DFT results

Formula	Space group	Case	Method	Remark	Result	expt.
FeBr2	P-3m1	on the r2SCAN+D3 structure	HSE06	D3 may have made this false; on the structure from r²SCAN+D3, of the electrons alone, at long wavelengths	refractive index 1.99; birefringence 0.214	-
RbBO$_{2}$	#167	-	PBEsol	-	formation energy -2.3 eV/atom	formation enthalpy = -971 kJ/mol, or -2.516 eV/atom (298 K)
1T-TiSe$_{2}$	-	-	HSE06+D3	the same as without the splitting, since it is a metal in HSE06+D3	highest phonon at Γ with LO-TO splitting 339 cm⁻¹	-
BaSnS$_{2}$	#14	-	optB88-vdW	-	formation energy -1.5 eV/atom	-
WAl$_{4}$	#8	-	optB88-vdW	-	volume 16 Å³/atom	-
L12 CoPt$_{3}$	-	-	B3LYP	-	lattice constant a 3.952 Å	a = 3.831 Å (Cu3Au (L1_2) type, ordered at 700 C)
Magnéli phase V5O9	P-1	-	HSEsol	-	spin moment of V 1.49 μB	-
D88 Ti$_{5}$Si$_{3}$	-	-	MS2	-	formation energy -0.7 eV/atom	formation enthalpy = -579.8 kJ/mol (298 K)
spinel ZnGa$_{2}$O$_{4}$	-	-	PBE+D3	of the electrons alone, at long wavelengths	refractive index 2.06; birefringence 0.000	refractive index = 2.074 (spinel, single crystal, at 300 nm, ellipsometry)
rock-salt YSb	Fm-3m	-	vdW-DF2	-	bulk modulus 54 GPa	bulk modulus = 58 GPa (synchrotron powder X-ray diffraction under pressure)
Cu	Fm-3m	-	MS2	-	elastic constant C33 210 GPa; elastic constant C44 96.1 GPa; elastic constant C66 96.1 GPa	C44 = 75.4 GPa (at room temperature, by averaging published measurements, on single crystals), C66 = 75.2 GPa (single crystal)
MoPt2-type VPt2	Immm	-	r2SCAN	-	volume 15 Å³/atom	volume = 14.39 Å³/atom (diffraction)
B20 OsSi	-	-	HSEsol	-	lattice constant a 4.714 Å	a = 4.729 Å
UN	Fm-3m	-	LAK	-	volume 15 Å³/atom	volume = 14.56 Å³/atom (diffraction)
half-Heusler TiCoSb	-	-	HSE06	-	spin moment of Ti 0.00 μB; spin moment of Co 0.00 μB	-
ilmenite-type MgTiO$_{3}$	-	-	RPBE	the highest of several in any direction	LO phonon at Γ 765 cm⁻¹	-
1T-CrTe2	P-3m1	-	PBE+D3	D3 may have made this false	volume 24 Å³/atom	-
cubic BaTiO$_{3}$	#221	-	revTPSS	-	bulk modulus 175 GPa	bulk modulus = 200 GPa (cubic perovskite)
Ni3Sn-type Mg$_{3}$Cd	-	-	r²SCAN+rVV10	-	formation energy -0.1 eV/atom	formation enthalpy = -22.6 kJ/mol for Mg3Cd, or -0.0586 eV/atom (298 K)
orthorhombic SrPbO3	Pnma	-	r2SCAN	-	cohesive energy 4.56 eV per atom	-
rock-salt LiH	-	-	r2SCAN	-	isotropic shear modulus 44.4 GPa; isotropic Young's modulus 94.4 GPa; isotropic Poisson's ratio 0.0644; elastic constant C11 83.3 GPa; elastic constant C12 12.6 GPa; elastic constant C13 12.6 GPa	shear modulus = 36.5 GPa (polycrystal, 298 K, 7Li isotope, Voigt average of single-crystal constants, ultrasound), Young's modulus = 79.3 GPa (polycrystal, 298 K, 7Li isotope, Voigt average of single-crystal constants, ultrasound), Poisson's ratio = 0.086 (polycrystal, 298 K, 7Li isotope, ultrasound), C11 = 66.33 GPa (single crystal, 298 K, natural Li isotopes, adiabatic), C12 = 15 GPa (single crystal, 298 K, natural Li isotopes, adiabatic)
cubic Laves phase YAl$_{2}$	-	-	revPBE	-	elastic constant C33 167 GPa; elastic constant C44 54.6 GPa; elastic constant C66 54.6 GPa	-
CsCl-type TlBr	Pm-3m	-	LAK	-	elastic constant C33 40.6 GPa; elastic constant C44 7.3 GPa; elastic constant C66 7.3 GPa	C44 = 7.57 GPa (cubic, single crystal, 298 K)
monoclinic double perovskite Sr$_{2}$YbNbO$_{6}$	-	-	r²SCAN+D3	-	spin moment of Yb 0.94 μB	-
BaMgF$_{4}$	#36	-	LAK	-	volume 14 Å³/atom	volume = 14.50 Å³/atom (200 K, diffraction)
TlHgCl$_{3}$	#62	-	r²SCANh	-	computed least direct gap 3.79 eV	band gap = 2.74 eV (single crystal, 292 K, optical absorption edge)
rhombohedral TiF$_{3}$	-	-	LAK	-	lattice constant a 5.242 Å; lattice constant c 13.809 Å	a = 5.434, c = 13.642 Å (diffraction)
HfAu$_{3}$	#59	-	PBE0	-	formation energy -0.5 eV/atom	-
Hg$_{3}$AsS$_{4}$Br	#186	-	PBE0	-	formation energy -0.3 eV/atom	-
tetragonal LaOCl	-	-	r2SCAN	-	lattice constant a 4.119 Å; lattice constant c 6.947 Å	a = 4.119, c = 6.883 Å
monoclinic KLuW$_{2}$O$_{8}$	-	-	revPBE	the highest polar mode's	TO phonon at Γ 885 cm⁻¹	-
K$_{2}$SiO$_{3}$	#14	-	r²SCAN+rVV10	-	cohesive energy 5.11 eV per atom	-